Simulation summary

With WC, we obtain for NbTiCN (space group P3m1) an average volume per atom of 10.6 Å³ per atom.
With r2SCAN meta-GGA, we obtain for Os (space group P63/mmc) (+1.6% biaxial strain in the (0001) plane, other dimensions held) a room-temperature resistivity of 8.7 uOhm cm. Experiment gives unstrained Os (P63/mmc) a resistivity of 8.1 μΩ cm (polycrystal, 273 K, handbook value).
Calculations on β1-Cu3Al (space group Fm-3m) (+1.6% biaxial strain in the (001) plane) with PET-OMat-S (machine-learned potential) yield an average volume per atom of 12.4 Å³ per atom.
Calculations on Li2GeN2 (space group I4/mmm) with DFT (PBEsol) yield a low-frequency dielectric constant of 6.4.
With DFT (PBEsol), we obtain for MoNbSiC (space group P-6m2) a lowest optical phonon frequency at Γ (imaginary shown as negative) of 107.8 cm⁻¹, an ab-plane electron-phonon resistivity at 300 K of 38.54 uOhm cm, a c-axis resistivity due to electron-phonon scattering at 300 K of 37.83 uOhm cm, a total EPC strength λ of 0.831 and an average distance an electron travels between collisions at 300 K of 3.607 nm.
Calculations on full-Heusler SnPd2Lu with DFT-LDA yield an average volume per atom of 17.6 Å³ per atom. In the lab, it shows a volume of 18.34 Å³/atom (diffraction).
With DFT (PBEsol), we obtain for 2H-aluminum nitride (biaxially strained by -0.5% in the (0001) plane) an isotropic aggregate VS of 6.054 km s⁻¹ and a Debye temperature ΘD from the average sound velocity of 917.4 K. When unstrained AlN (P63mc) is measured, the transverse speed of sound is 6.4 km/s (from the single-crystal elastic constants). When unstrained AlN (wurtzite, P63mc) is measured, the Debye temperature is 1150 K.
With DFT (PBEsol), we obtain for defect chalcopyrite cadmium thioaluminate (space group I-4) an electron effective mass of 0.27 m0.